formula; symmetry; case; method; result; lab value
W2SeTe3; P-3m1; P-3m1 order with 5% unlike pairs; PET-OMat-S+D3(BJ) (machine-learned potential); energy per atom referenced to the P3m1-ordered phase with 20% unlike pairs 1.711 meV atom⁻¹; -
fluorite-type LaH2; Fm-3m; started as fluorite; DFT-PBEsol; volume 15 Å3/atom; volume = 15.09 Å³/atom (diffraction)